When SrZn₂P₂ (P-3m1) is calculated with hybrid DFT (HSE06), the theoretical VBM–CBM gap is 1.47 eV. As measured, it has a band gap of 1.7 eV (powder, diffuse reflectance).
When AlSiCN (P3m1) is calculated with HSE06+D3, the theoretical VBM–CBM gap is 4.43 eV.
We ran QSGW on AgIn3Sb2Te2 (P-4m2) and found that its theoretical VBM–CBM gap is 0.67 eV.
We ran hybrid DFT (HSE06) on CrOF (Pmmn) and found that its theoretical VBM–CBM gap is 4.09 eV.
When Hg₇Cd₈PtTe₈S₈ (P1) is calculated with r²SCAN+rVV10, the theoretical VBM–CBM gap is 0.00 eV.
When RbSn₃As₃ (Pnma) is calculated with r²SCAN+rVV10, the theoretical VBM–CBM gap is 0.76 eV.
We ran hybrid DFT (HSE06) on Sr₃Sb₄ (Fdd2) and found that its theoretical VBM–CBM gap is 0.69 eV.
When ordered SnTe₀.₂₅Se₀.₇₅ (Pm) is calculated with DD-r²SCANH with spin-orbit coupling, the theoretical VBM–CBM gap is 0.82 eV.
When DyCu₄Hg (F-43m) is calculated with DFT (r2SCAN) (remark: 4f levels left out), the theoretical VBM–CBM gap is 0.00 eV.
We ran hybrid DFT (HSE06) on GaNbV₂O₈ (Cm) and found that its theoretical VBM–CBM gap is 2.54 eV.
When Ag3InGa2S6 (I-4) is calculated with HSE06+D3, the theoretical VBM–CBM gap is 2.05 eV.
We ran evGW0 on indium vanadate-III and found that its theoretical VBM–CBM gap is 5.83 eV.
When double perovskite Sr₂LuBiO₆ is calculated with hybrid DFT (HSE06), the theoretical VBM–CBM gap is 3.67 eV.
We ran hybrid DFT (HSE06) on TaSi₁₅C₁₆ (Cm) and found that its theoretical VBM–CBM gap is 0.51 eV.
We ran hybrid DFT (HSE06) on Sr₂CdZnS₄ (I-42m) and found that its theoretical VBM–CBM gap is 2.65 eV.
When LuAP (Pnma) is calculated with hybrid DFT (HSE06), the theoretical VBM–CBM gap is 7.74 eV.